HSE06@PBE run on tetragonal AgGaS2, (001) in-plane biaxial strain of +2%, no out-of-plane cell relaxation finished: theoretical E_g = 2.00 eV; vs experiment: unstrained AgGaS2 (I-42d): band gap = 2.75 eV (298 K)
HSE run on cubic LaAlO3 (#221), (001) in-plane biaxial strain of +2%, no out-of-plane cell relaxation finished: theoretical E_g = 4.56 eV; vs experiment: unstrained LaAlO3 (rhombohedral perovskite, R-3c): band gap = 5.5 eV (single crystal, 300 K, VUV optical absorption)
HSE run on diamond (C) finished: theoretical E_g = 5.28 eV; vs experiment: band gap = 5.5 eV (diamond)
PBE0@PBE run on PbCd2SSe2 (#164) finished: theoretical E_g = 1.36 eV
HSE06@PBE run on Be3Zn3S4Se2 (#8), -0.5% uniaxial strain parallel to [001] finished: theoretical E_g = 3.94 eV
GGA-PBEsol run on AuCuSn2 (#164), +1.5% uniaxial strain parallel to [1-100] finished: theoretical E_g = 0.00 eV
r²SCAN run on GaP (#166) finished: theoretical E_g = 1.03 eV; vs experiment: GaP (phase not stated): band gap = 2.32 eV (77 K, indirect)
HSE run on pre-perovskite PbTiO3 (I4/m) finished: theoretical E_g = 3.52 eV